Computed values

NaCuClI (P3m1, trigonal); B1WC; calculated band-gap energy 2.8 eV
CdTeSe2 (C2/m); DFT-r2SCAN; ΔHf -0.3 eV atom⁻¹
TiRhCu2Ni2 (Imm2, orthorhombic), 1 + 1 superlattice; SOGGA; V/N 12 Å3/atom
WFePt2 (P4/mmm); HISS; total magnetic moment per atom 0.9 μB per atom
HfPtCo4 (F-43m); DFT-r2SCAN; D(E) averaged from about 0.4 eV below to about 0.4 eV above EF 1.082 states/eV per atom; spin polarization ratio near the Fermi energy -63.72 %; largest on-site spin moment 1.794 Bohr magnetons
ordered Hf0.5Zr0.5GaSn2 (Cmmm, orthorhombic), 1 + 1 superlattice; OFR2; calculated band-gap energy 0.0 eV
Al3Ga3N3P2As (Pm, monoclinic), 1 + 1 superlattice; DFT-PBEsol; V/N 15 Å3/atom
SnSb (Pmma, orthorhombic), 1 + 1 superlattice; PBEsol+D3(BJ); V/N 26 Å3/atom [lab value: SnSb (Fm-3m): volume = 28.79 Å³/atom (diffraction)]
ordered Mg0.75Zn0.25S (P-43m, cubic); vdW-DF2; ΔHf -1.6 eV atom⁻¹
ordered YSn0.5Ge0.5 (C2/m, monoclinic), 2 + 2 superlattice; MACE-MPA-0 (machine-learned potential); B0 68 GPa
SmScAs2 (R-3m); PET-OMat-S (machine-learned potential); B0 76 GPa
HfSnPb (Amm2, orthorhombic), 1 + 1 superlattice; DFT-r2SCAN; V/N 24 Å3/atom
AgLaPdPtAl2 (P2/m, monoclinic), 1 + 1 superlattice; optB88-vdW (remark: doubtful: it includes the strain energy of another functional's geometry); ΔHf -0.8 eV atom⁻¹
NiPtO4 (P-3m1, trigonal), 4 + 4 superlattice; r2SCAN+rVV10; theoretical density 8.280 g/cc; average distance from each atom to its closest neighbor 1.958 Å; cell length a 2.963 Å; unit-cell edge length c 33.53 Å; average distance from Ni to its 6 nearest neighbors 1.916 Å; average distance from Pt to its 6 nearest neighbors 2.001 Å
ordered ZrSi0.5Ge0.5 (P21/c, monoclinic), 2 + 2 superlattice; MS-PBEl; D(E) averaged from about 0.4 eV below to about 0.4 eV above EF 0.300 states/eV per atom
HoTiGe (P4/nmm, tetragonal); DFT-r2SCAN (remark: doubtful); V/N 21 Å3/atom [lab value: volume = 20.30 Å³/atom (diffraction)]
MgIrRuCoC (Pmmm, orthorhombic), 3 + 3 superlattice; DFT-PBEsol; theoretical density 10.62 g/cc; average distance from each atom to its closest neighbor 2.102 Å; cell length a 3.753 Å; b lattice parameter 4.028 Å; unit-cell edge length c 12.06 Å; average distance from Ru to its 2 nearest neighbors 2.003 Å
SnPbBiSbO4Cl2 (Amm2), 1 + 1 superlattice; DFT-r2SCAN; average distance from Bi to its 4 nearest neighbors 2.268 Å
Pt2Ag (P-3m1); MACE-MPA-0 (machine-learned potential); ΔHf 0.0 eV atom⁻¹
Sc4AuCuAgCd (R3m), 1 + 1 superlattice; DFT-PBEsol; D(E) averaged from about 0.4 eV below to about 0.4 eV above EF 0.913 states/eV per atom
AgGaSe2 (P-4m2, tetragonal); DFT-r2SCAN; B0 58 GPa [lab value: AgGaSe2 (chalcopyrite, I-42d): bulk modulus = 65 GPa]
CrMoP2 (P-6m2, hexagonal), 2 + 2 superlattice; DFT-HSE06; ΔHf -0.4 eV atom⁻¹
ordered Hf0.5Zr0.5B2 (P6/mmm, hexagonal), 2 + 2 superlattice; PET-OMat-S (machine-learned potential); B0 233 GPa
LiPdAu (Imma), 1 + 1 superlattice; DFT-r2SCAN; average distance from Au to its 6 nearest neighbors 2.680 Å
rhombohedral perovskite KNbO3; DFT-r2SCAN; V/N 13 Å3/atom [lab value: KNbO3 (P4mm): volume = 12.98 Å³/atom (diffraction)]
Zr8Rh2CuAg (Pmma, orthorhombic), 2 + 2 superlattice; DFT-PBEsol; ΔHf -0.3 eV atom⁻¹
Pd3In (Pm-3m, cubic); DFT-HSE06; D(E) averaged from about 0.4 eV below to about 0.4 eV above EF 0.532 states/eV per atom
chalcopyrite CuInSe2 (I-42d); WC; calculated band-gap energy 0.0 eV [lab value: band gap = 1.02 eV (chalcopyrite)]
PdAl (Pnma, orthorhombic); DFT-r2SCAN; V/N 14 Å3/atom
HfNiCuAl (P-3m1); DFT-PBEsol; D(E) averaged from about 0.4 eV below to about 0.4 eV above EF 0.478 states/eV per atom
CoPdMnNi (R3m), 1 + 1 superlattice; SevenNet-l3i5 (machine-learned potential); V/N 13 Å3/atom
CoGe (Pnma, orthorhombic); DFT-HSE06; calculated band-gap energy 0.0 eV [lab value: CoGe (P213): band gap = 0 eV (metallic, no gap)]